Simulation summary

Experiment gives Ga0.25Al0.75N (alloy, P63mc) a band gap of 5.2 eV (film, doped, 295 K, photoluminescence). With PBEsol, we obtain for ordered Ga0.25Al0.75N (space group No. 160) (+2% biaxial strain in the (0001) plane) a calculated band gap of 2.9 eV.

With HSE06, we obtain for Li2AlRhO4 (space group P2/m) a calculated band gap of 3.6 eV.

Calculations on KI2 (space group No. 2) with HSE06 yield a calculated band gap of 2.4 eV.

Calculations on ordered Al0.5Ga0.5Sb0.25As0.75 (space group No. 25) with HSE06 yield a calculated band gap of 1.2 eV.